DFT results

Al [Pm-3n]; TPSS; volume 17 Å³ per atom [lab value: Al (Fm-3m): volume = 16.41 Å³/atom (diffraction)]
MnFe₂Al₄ [R-3m, rhombohedral], at a pressure of 15 GPa; PBEsol (remark: doubtful); density of states within about 0.4 eV of the Fermi level 0.436 states/eV per atom; largest spin moment on one atom 2.646 μB
CrAs2 [Pnn2], at 7.5 GPa; HSE06; calculated band gap 0.0 eV
La₄ZnAg₂In [R-3m, rhombohedral]; optB88-vdW; density of states within about 0.2 eV of the Fermi level 1.117 states/eV per atom
Sc₅Sb₄Se [I4/m, tetragonal]; HSE06; density of states within about 0.2 eV of the Fermi level 0.205 states/eV per atom
Ba₂SrRuS₆ [I4/m, tetragonal], at a pressure of 1.5 GPa; r2SCAN; largest spin moment on one atom 0.012 μB
CaZn₂O₃ [P3m1, trigonal], at a pressure of 6 GPa; PBEsol (remark: doubtful); mean electronic relative permittivity 4.520; long-wavelength refractive index (mean over directions) 2.126
Ca₂SbH [P4/nmm, tetragonal]; PBEsol (remark: doubtful); mean electronic relative permittivity 9.971; long-wavelength refractive index (mean over directions) 3.158
MgLaLuO₄ [Aem2, orthorhombic], at a pressure of 2 GPa; HSE06@PBE; calculated band gap 5.8 eV
InMn₂Rh₃ [P4/mmm, tetragonal]; r2SCAN; reflectance at 589 nm 53.47 %; extinction coefficient at 589 nm 3.085; refractive index at 193 nm 1.208; extinction coefficient at 193 nm 1.765
γ-TiAl [P4/mmm, tetragonal], uniaxially strained by +0.75% along [110]; PBEsol (remark: without LO-TO splitting); highest zone-center phonon frequency 312 cm⁻¹
K₂HfTaO₆ [P4/mmm, tetragonal]; PBEsol; density of states within about 0.2 eV of the Fermi level 0.539 states/eV per atom; shear modulus (Hill average) 99.81 GPa; Young's modulus (Hill average) 251.0 GPa; elastic constant C11 295.7 GPa; elastic constant C12 152.1 GPa; elastic constant C13 66.26 GPa